Computed values

compound	space group	system	functional	result	measured
L12 Ni3Pt	-	-1% isotropic strain within the (111) plane	LDA	atomic volume 11.2 Å³ per atom	-
CdZn2O3	Cmc2_1	-	SevenNet-0+D3(BJ) (machine-learned potential)	atomic volume 13.5 Å³ per atom	-
PdCs2F3Br	Amm2	-2.25% isotropic strain within the (001) plane	HSE12s	theoretical E_gap 3.74 eV	-
NbZnAgO4	I-4	-	SG4	theoretical lowest direct band-gap energy E_dir 2.542 eV	-
hexagonal SnPt	-	-	GGA-PBEsol	ΔEf -0.60 eV per atom	formation enthalpy = -117 kJ/mol (give or take 0.022, at 298 K, by direct calorimetry)
Pd2Ir7	P-31m	-	GGA-PBEsol	lowest optical phonon frequency at Γ (imaginary shown as negative) 84.58 1/cm	-
PtNi7B4	Cmm2	-	GGA-PBEsol	Debye temperature from elastic wave velocities 487.4 K	-
C5H2BrI2N	P2_1/c	-	rVV10	bulk modulus B0 15 GPa	-